{"formula": "tetragonal LiLuF₄", "xc": "revPBE+D3", "elastic stiffness coefficient c33 [GPa]": 157, "elastic stiffness coefficient c44 [GPa]": 37.7, "elastic stiffness coefficient c66 [GPa]": 22.9}
{"formula": "Er3Al5O12", "sg": "Ia-3d", "xc": "vdW-DF3-opt2", "cell volume per atom [A^3/atom]": 11, "measured": "volume 10.72 Å³/atom (102 K, diffraction)"}
{"formula": "spinel CoCr2O4", "sg": "Fd-3m", "xc": "DFT-HSE06", "net magnetic moment μ [μB/atom]": 0.4, "measured": "saturation moment per atom 0.01143 μB (normal cubic spinel, single crystal, magnetometry)"}
{"formula": "PtSe2", "sg": "P-3m1", "xc": "rev-vdW-DF2", "remark": "without LO-TO splitting", "maximum zone-center phonon frequency (no LO-TO splitting) [cm^-1]": 213}
{"formula": "TbPO4", "sg": "I41/amd", "xc": "revPBE", "lattice parameter a [Å]": 7.073, "lattice constant c [Å]": 6.104, "measured": "a = 6.941, c = 6.07 Å (diffraction)"}
{"formula": "lacunar spinel GaV₄S₈", "sg": "F4̄3m", "xc": "HSE06+D3", "net magnetic moment μ [μB/atom]": 0.5, "measured": "saturation moment per atom 0.062 μB"}
{"formula": "La₃CuGeSe₇", "sg": "P6₃", "xc": "RPBE", "lattice parameter a [Å]": 10.923, "lattice constant c [Å]": 6.309, "measured": "a = 10.725 Å (hexagonal)"}
{"formula": "C15 LaRh₂", "xc": "vdW-DF2", "formation energy from the elements [eV per atom]": -0.8}
{"formula": "olivine Co₂SiO₄", "xc": "AM05", "lattice parameter a [Å]": 9.960, "unit-cell edge length b [Å]": 5.815, "lattice constant c [Å]": 4.841, "measured": "a = 10.287, b = 5.989, c = 4.778 Å (55 K, diffraction, on the paper's own axes)"}
{"formula": "hcp Hf", "sg": "P6₃/mmc", "xc": "SCAN", "polycrystalline shear modulus G [GPa]": 54.0, "orientation-averaged Young's modulus [GPa]": 140, "isotropic Poisson's ratio": 0.294, "elastic stiffness coefficient c11 [GPa]": 186, "elastic stiffness coefficient c12 [GPa]": 74.1, "elastic stiffness coefficient c13 [GPa]": 74.7, "measured": "shear modulus 55.8 GPa (polycrystal, 293 K), Young's modulus 138 GPa (hexagonal, 298 K), Poisson's ratio 0.289 (hcp), C11 181.1 GPa (single crystal, 300 K), C12 77 GPa (experimental value quoted from Landolt-Börnstein), C13 66.1 GPa (α, hcp, single crystal, 298 K, adiabatic)"}
{"formula": "K₂AgIn₃Se₆", "sg": "C2/c", "xc": "r²SCANh", "formation energy from the elements [eV per atom]": -1.0}
{"formula": "tetragonal BaC₂", "xc": "vdW-DF2", "formation energy from the elements [eV per atom]": -0.3, "measured": "formation enthalpy -74.9 kJ/mol, or -0.259 eV/atom (298.15 K)"}
{"formula": "rutile MnF2", "sg": "P42/mnm", "xc": "revPBE+D3", "remark": "D3 may have made this false", "lattice parameter a [Å]": 4.910, "lattice constant c [Å]": 3.337, "measured": "a = 4.885 Å (rutile, 298 K, X-ray diffraction)"}
{"formula": "Bi2Ga4O9", "sg": "Pbam", "xc": "revTPSS", "lattice parameter a [Å]": 7.953, "unit-cell edge length b [Å]": 8.375, "lattice constant c [Å]": 5.950, "measured": "a = 7.93, b = 8.31, c = 5.92 Å (diffraction, on the paper's own axes)"}
{"formula": "rock-salt AgF", "xc": "r²SCAN-L", "formation energy from the elements [eV per atom]": -1.1, "measured": "formation enthalpy -202.9 kJ/mol (298 K)"}
{"formula": "CoP3", "sg": "Im-3", "xc": "BLYP", "cell volume per atom [A^3/atom]": 15, "measured": "volume 14.33 Å³/atom (diffraction)"}
{"formula": "CdI2-type TiTe₂", "case": "r2SCAN+rVV10 optimized structure", "xc": "HISS", "calculated band-gap energy [eV]": 0.0, "measured": "band gap 0 eV (metallic, no gap)"}
{"formula": "Na₃WO₄Cl", "sg": "P4/nmm", "xc": "revTPSS", "lattice parameter a [Å]": 7.563, "lattice constant c [Å]": 5.381, "measured": "a = 7.518, c = 5.36 Å (293 K, diffraction)"}
{"formula": "Hg₃AsS₄Br", "sg": "P6₃mc", "case": "geometry: r2SCAN", "xc": "evGW0", "calculated minimum vertical gap between the valence and conduction bands [eV]": 3.05}
{"formula": "perovskite KNiF₃", "xc": "r²SCAN0", "elastic stiffness coefficient c33 [GPa]": 178, "elastic stiffness coefficient c44 [GPa]": 41.4, "elastic stiffness coefficient c66 [GPa]": 41.4}
{"formula": "CaCu5-type LaNi5", "sg": "P6/mmm", "xc": "DFT-r2SCAN", "energy required to separate the solid into free neutral atoms [eV per atom]": 4.77}
{"formula": "rock-salt PbSe", "sg": "Fm3̄m", "xc": "PET-OMAD, harmonic, on a structure that the potential relaxed and DFT didn't", "remark": "without LO-TO splitting", "maximum zone-center phonon frequency (no LO-TO splitting) [cm^-1]": 50, "measured": "zone-centre TO phonon 44 cm⁻¹ (300 K)"}
{"formula": "WOCl₄", "sg": "I4", "xc": "r²SCAN+rVV10", "highest zone-centre mode frequency (LO/TO splitting included) [cm^-1]": 930}
{"formula": "Pb₄(BO₃)₂(SO₄)", "sg": "P2₁/c", "xc": "r²SCAN+rVV10", "cell volume per atom [A^3/atom]": 14, "measured": "volume 14.55 Å³/atom (294 K, diffraction)"}